First-principles data

Zr3W3Ge2Si (No. 189) by SCAN -> calculated band gap Eg 0.00 eV
BaMgO2 (No. 152) by DSH -> calculated band gap Eg 6.28 eV
Ti2V3CN4 (No. 187) by rev-vdW-DF2 -> calculated band gap Eg 0.00 eV
BaAs (C2/m) by hybrid DFT (HSE06) (remark: doubtful) -> calculated band gap Eg 0.49 eV
Ga5AlN6 (No. 156) by hybrid DFT (HSE06) -> calculated band gap Eg 3.31 eV
MgCdSSe (No. 25) by hybrid DFT (HSE06) -> calculated band gap Eg 2.63 eV
TiCu3In4 (No. 123) by MS-PBEl -> calculated band gap Eg 0.00 eV
Ti2Ta2Cr (No. 2) by HSE12s -> calculated band gap Eg 0.00 eV
Mg3TiAg4 (No. 123) by hybrid DFT (HSE06) -> calculated band gap Eg 0.00 eV
rock-salt tantalum(IV) carbide (No. 225), under biaxial strain of +1.6% in the (110) plane, other dimensions fixed by HSE03+SOC -> calculated band gap Eg 0.00 eV
BeZn3SeTe3 (No. 38) by hybrid DFT (HSE06) -> calculated band gap Eg 2.11 eV
half-Heusler HfIrBi by N12 -> calculated band gap Eg 0.00 eV
RhNi2Mg3 (No. 123) by PBEsol+SOC -> calculated band gap Eg 0.00 eV
InPSnS (No. 160) by DFT (PBEsol) -> calculated band gap Eg 0.00 eV
Ta4C (No. 141), lattice parameters set to V4C values by DFT (PBEsol) -> calculated band gap Eg 0.00 eV
Zn3S2Te (No. 119), uniaxial strain ∥ [001]: -1.5%, transverse dimensions constant by DFT (PBEsol) -> calculated band gap Eg 1.20 eV
IrRhAgGa (No. 216) by MS2 -> calculated band gap Eg 0.00 eV
Pd3CuAg2O6 (No. 10) by hybrid DFT (HSE06) -> calculated band gap Eg 0.00 eV
GaAl2N3 (No. 186), at 12 GPa by M06-SX -> calculated band gap Eg 5.47 eV; vs experimental value: GaAl2N3 (alloy, P63mc): band gap = 4.87 eV (film, optical transmittance and reflectance)
Si10GeC (Cm) by GFN1-xTB (tight binding) -> calculated band gap Eg 0.00 eV
InGa2Al3As6 (No. 156), under biaxial strain of +4.5% in the (0001) plane by DD-r²SCANH -> calculated band gap Eg 0.89 eV
molybdenum monocarbide (MoC) (No. 63), at 8 GPa by DFT (PBEsol) -> calculated band gap Eg 0.00 eV; vs experimental value: MoC (NaCl type, Fm-3m) at ambient pressure: band gap = 0 eV (a metal, no gap)
GaAl3N4 (No. 38), -1% strain applied along the [100] axis by GW (G0W0 from HSE06) -> calculated band gap Eg 4.91 eV; vs experimental value: Al0.75Ga0.25N (alloy, wurtzite, P63mc): band gap = 5.25 eV (film, 300 K, deep-UV photoluminescence)
Mg2STe (No. 160) by DFT-LDA -> calculated band gap Eg 1.29 eV
Pd (Fm-3m), +0.8% biaxial strain in the (110) plane by LAK -> calculated band gap Eg 0.00 eV; vs experimental value: unstrained Pd (Fm-3m): band gap = 0 eV (a metal, no gap)
zinc-blende gallium(III) antimonide (No. 216), under biaxial strain of +3% in the (110) plane, other dimensions fixed by DFT (r2SCAN) -> calculated band gap Eg 0.00 eV; vs experimental value: unstrained GaSb (F-43m): band gap = 0.68 eV (300 K)
Cs2KInBr4 (No. 10), at 1.5 GPa by TASK -> calculated band gap Eg 4.50 eV
Mg6RhAg (No. 139) by HISS+SOC -> calculated band gap Eg 0.00 eV
TiMn2Ga (No. 225), under biaxial strain of +2.4% in the (001) plane by DFT-LDA -> calculated band gap Eg 0.00 eV
MnZnSn (No. 129), lattice parameters set to MnZnGe values by hybrid DFT (HSE06) -> calculated band gap Eg 0.00 eV
Al4Te4BrClI2 (No. 1) by DSH -> calculated band gap Eg 3.18 eV
Cs3Li2I5 (No. 44) by hybrid DFT (HSE06) -> calculated band gap Eg 4.67 eV